{"compound": "ordered LiAl0.5Ga0.5Te2", "space_group": "#82", "method": "PBEsol", "mean electron mass [m_e]": 0.49}
{"compound": "ordered Ga0.5Al0.5N", "space_group": "#160", "system": "(0001) biaxial strain, ε = +0.8%", "method": "PBEsol", "longitudinal speed of sound in a polycrystal [km/s]": 8.440, "transverse speed of sound in a polycrystal [km/s]": 4.868, "elastic Debye temperature [K]": 721.7}
{"compound": "wurtzite magnesium telluride", "method": "PBE", "mean electron mass [m_e]": 0.18}
{"compound": "C", "space_group": "Fd-3m", "system": "-0.8% biaxial strain in the (001) plane", "method": "PBEsol", "energy relative to the unstrained cell [meV/atom]": 2.793, "mean in-plane stress, positive in tension [GPa]": -9.666}
{"compound": "Y3ZrB8", "space_group": "#191", "method": "PBEsol", "bulk modulus [GPa]": 189}
{"compound": "wurtzite carborundum", "system": "(0001) biaxial strain, ε = +2%", "method": "PBEsol on HSE06 bands+SOC", "remark": "doubtful", "hole mobility at 300 K (mean over directions) [cm²/(V s)]": 388.4, "hole mobility at 300 K (in the strained plane, on average) [cm²/(V s)]": 178.9, "hole mobility at 300 K (normal to the strained plane) [cm²/(V s)]": 807.4, "experiment": "unstrained SiC (4-layer polytype, P63mc): hole mobility 120 cm²/(V s) (300 K, handbook's upper value for pure samples)"}
{"compound": "antifluorite disodium sulfide", "space_group": "#225", "system": "(001) biaxial strain, ε = -1%", "method": "PBEsol", "shear modulus (Hill average) [GPa]": 18.67, "Young's modulus (Hill average) [GPa]": 46.78, "energy relative to the unstrained cell [meV/atom]": 1.092, "mean in-plane stress, positive in tension [GPa]": -0.638, "Poisson's ratio (Hill average)": 0.253}
{"compound": "cubic strontium difluoride", "space_group": "#225", "system": "biaxially strained by +1.5% in the (110) plane, cell otherwise fixed", "method": "PET-OMAD-S (machine-learned potential)", "energy relative to the unstrained cell [meV/atom]": 3.647, "mean in-plane stress, positive in tension [GPa]": 2.322}